DFT results

When ordered InP0.375As0.625 [Pm] (Pm chemical order, 46% hetero-pairs) is calculated with mBJ, the calculated direct gap Eg,dir is 0.848 eV. We ran GGA-PBE on AgClInP [P3m1] ((10-10)-plane biaxial strain: +1.5%) and found that its calculated direct gap Eg,dir is 0.674 eV. We ran GGA-PBE on Al6AsP2Sb3 [Cm] (uniaxially strained by +1.6% along [001], zero transverse strain) and found that its calculated direct gap Eg,dir is 0.314 eV. When ordered Be5Zn0.5Cd0.5O6 [P1] ((010)-plane biaxial strain: +3%) is calculated with HSE06@PBE, the calculated direct gap Eg,dir is 4.701 eV. When InGa3TeSe3 [P3m1] (+3% uniaxial strain along [11-20]) is calculated with r2SCAN+D4 (remark: doubtful: the gap is so narrow that the bands may be crossed or inverted), the calculated direct gap Eg,dir is 0.120 eV. When Sn3GeS2Se6 [P-3m1] (+0.8% biaxial strain in the (0001) plane) is calculated with PBE0@PBE, the calculated direct gap Eg,dir is 1.689 eV. When rhenium nitride tetrachloride (ReNCl4) [I4] (uniaxially strained by +2.4% along [001], zero transverse strain) is calculated with DFT-LDA, the calculated direct gap Eg,dir is 1.150 eV. In the lab, HfO2 (P21/c) shows a smallest direct gap of 5.61 eV (monoclinic, powder, 300 K, diffuse reflectance). We ran GGA-PBEsol on baddeleyite-type hafnium dioxide and found that its calculated direct gap Eg,dir is 4.038 eV. In the lab, SiO2 (P42/mnm) shows an optical gap of 8.75 eV (single crystal, 290 K, optical absorption threshold). We ran HSE06@PBE on silicon dioxide (SiO2) [Ima2] and found that its calculated direct gap Eg,dir is 7.687 eV. When InNbO4 [Cmmm] (+1% biaxial strain in the (001) plane) is calculated with HSE06@PBE, the calculated direct gap Eg,dir is 3.973 eV. When Al2CS [P3m1] is calculated with HSE, the calculated direct gap Eg,dir is 3.335 eV. When ordered Sn0.5Si0.5O2 [C2] ((001)-plane biaxial strain: -1%) is calculated with GGA-PBE, the calculated direct gap Eg,dir is 2.884 eV. When HfSSe [P3m1] (-1% biaxial strain in the (0001) plane) is calculated with DFT-LDA, the calculated direct gap Eg,dir is 1.321 eV. Experimentally, CdS (P63mc) has a band gap of 2.42 eV. We ran PW91+U on wurtzite cadmium(II) sulfide [P6_3mc] and found that its calculated direct gap Eg,dir is 1.095 eV. When an atomically thin sheet of MoSSe (isotropic in-plane strain of +2%) is calculated with PBE0@PBE, the calculated direct gap Eg,dir is 2.486 eV. Experiment gives WMoSe4 (alloy, P63/mmc) a smallest direct gap of 1.6 eV (80 K, reflectance). When WMoSe4 [P-6m2] is calculated with HSE06@PBE, the calculated direct gap Eg,dir is 1.688 eV.